Computed values

Compound & Symmetry & Case & expt. & Functional & Remark & Result \\
\hline
Zn$_6$Pd$_3$ZrHf$_2$ & Imm2 & - & - & vdW-DF-cx & - & DOS within ~0.4 eV of E$_F$ 0.429 states/eV per atom \\
BiSnSe$_3$ & R$\bar{3}$ & - & - & HSE12 & - & calculated band gap 0.69 eV \\
BiLi$_2$SbS$_4$ & P2/m & - & - & r2SCAN+D3(BJ) & - & average volume per atom 20.4 Å^3/atom \\
ZrPt3Si2 & P6/mmm & - & - & BEEF-vdW & without LO-TO splitting & highest-frequency Γ mode without LO–TO splitting 408 cm⁻¹ \\
Ca2NiPd & Fm-3m & - & - & PET-OMat-S (machine-learned potential) & - & compression modulus 53 GPa \\
GaAl4P2As3 & I-4m2 & - & - & GGA-PBEsol & - & average volume per atom 21.8 Å^3/atom \\
ZnRh$_2$Si & P4/mmm & lattice parameters set to Rh$_2$ZnAl values & - & DFT-LDA & - & DOS within ~0.2 eV of E$_F$ 0.340 states/eV per atom; mean carrier speed at the Fermi energy 4.943 10⁵ m/s \\
Hg$_3$STe$_2$ & Cmc2$_1$ & - & - & GGA-PBEsol & - & G$_{VRH}$ 14.03 GPa; E$_{VRH}$ 38.24 GPa; VRH Poisson's ratio 0.363; longitudinal sound speed in the polycrystalline material 2.874 km/s; polycrystalline transverse sound velocity 1.332 km/s; Debye temperature (elastic) 142.0 K \\
InSb & Cmcm & +3.6% equibiaxial strain in (010) & unstrained InSb (F-43m): highest zone-centre phonon = 184.8 cm⁻¹ & GGA-PBEsol & without LO-TO splitting & highest-frequency Γ mode without LO–TO splitting 152 cm⁻¹ \\
vacancy-ordered double perovskite RuK$_2$Br$_6$ & - & - & - & DFT-LDA & doubtful: it includes the strain energy of another functional's geometry & E$_f$ -1.22 eV per atom \\
SnPb$_5$S$_4$Se$_2$ & P$\bar{3}$m1 & biaxially strained by +2.4% in the (11$\bar{2}$0) plane, cell otherwise fixed & - & SevenNet-l3i5 (machine-learned potential) & - & lowest Γ-point phonon frequency excluding acoustic modes (imaginary reported as negative) -77.14 cm⁻¹ \\
Na2CdTe2 & P3m1 & - & - & PET-OMAD-S (machine-learned potential) & without LO-TO splitting & highest-frequency Γ mode without LO–TO splitting 210 cm⁻¹ \\